Calculated properties

Calculations on a (11$\bar{2}$0) slab of SiC (carborundum) [R$\bar{3}$m, No. 166] (film thickness 4.6 Å) with LDA yield a surface energy σ of 2.6 J m⁻². When SiC (phase not stated) is measured, the mean surface energy is 2.8 J/m² (ceramic).
Calculations on the (11-20) surface of RhCo [R-3m] (5.2 Å film) with GGA-PBEsol yield a work function Φ of 4.6 eV.
Calculations on In2 S1 Se1 [P$\bar{6}$m2, No. 187] with PBE+D3(BJ) yield an enthalpy of formation of -0.5 eV atom⁻¹.
Calculations on a (110) slab of B1 Ca3 N3 [P4/mmm, No. 123] (film thickness 7.6 Å) with GGA-PBE yield a surface energy σ of 0.6 J m⁻².
With PBEsol+U, we obtain for a 2D slab of Mo1 O4 W1 [Cm, No. 8] (2-layer) a CBM depth below vacuum of 5.6 eV.
Calculations on the (100) surface of Ta2AsP [Imm2] (6.7 Å film) with GGA-PBEsol yield an electronic density of states near the Fermi level (within about 0.2 eV) of 0.475 states/eV per atom.
Calculations on a (11$\bar{2}$0) slab of As1 Ga1 In1 N1 [R3m, No. 160] (film thickness 5.4 Å) with LDA (remark: doubtful: it includes the strain energy of another functional's geometry) yield a surface energy σ of 0.4 J m⁻².
With PBE+D4, we obtain for H2 O2 Zn1 [P$\bar{3}$m1, No. 164] a V/N of 8 Å3/atom. In the lab, H2 O2 Zn1 (P212121) shows a volume of 10.65 Å³/atom (50 K, diffraction).
Calculations on C1 Cr2 N1 Nb2 [P4mm, No. 99] with LDA yield an electronic density of states near the Fermi level (within about 0.4 eV) of 0.468 states/eV per atom.
With GGA-PBE, we obtain for Cd1 Mg1 S2 [P3m1, No. 156] an a-axis lattice constant of 4.122 Å, a unit cell dimension c of 6.674 Å, a volumetric mass density of 3.396 g/cm3, an avg. NN distance r$_{NN}$ of 2.494 Å and a mean separation ⟨d⟩ between sulfur and its 4 closest neighbors of 2.518 Å.
Calculations on the (11-20) surface of MoIr [P-6m2] (5.5 Å film) with GGA-PBEsol yield a work function Φ of 4.6 eV.
Calculations on Co1 Ni2 Pt1 Si4 [P2$_1$/m, No. 11] with revPBE (remark: doubtful: it includes the strain energy of another functional's geometry) yield an enthalpy of formation of -0.5 eV atom⁻¹.
With GGA-PBE, we obtain for Li-site Sr (Sr$_\text{Li}$) in LiZnSb (lithium zinc antimonide) [Pmmn, No. 59] (+0.5% biaxial strain in the (100) plane, 1/8 doping) an a-axis lattice constant of 4.506 Å, a b of 4.329 Å, a unit cell dimension c of 6.815 Å, a mean distance between the dopant and its 9 nearest neighbours of 3.221 Å and a relative change in volume per atom of 4.835 %.
With PW91, we obtain for a neutral missing Sn atom (V$_\text{Sn}$) (site 1 of 2) in ε-AuSn$_2$ (24-atom simulation cell, Sn-rich chemical potentials) (remark: doubtful: it includes the strain energy of another functional's geometry) a defect formation energy of 0.6 eV.
With GGA-PBEsol, we obtain for the (10-10) surface of alpha-Zr [P63/mmc] (16.5 Å film) an avg. NN distance r$_{NN}$ of 3.101 Å, a slab thickness between the outermost nuclei of 14.48 Å and a minimum atomic pair distance r$_{min}$ of 3.056 Å.
Calculations on a (111) surface slab of Ag (metallic silver) (about 9 Å thick, with copper in place of the outermost silver) with WC yield a calculated bandgap energy of 0.0 eV.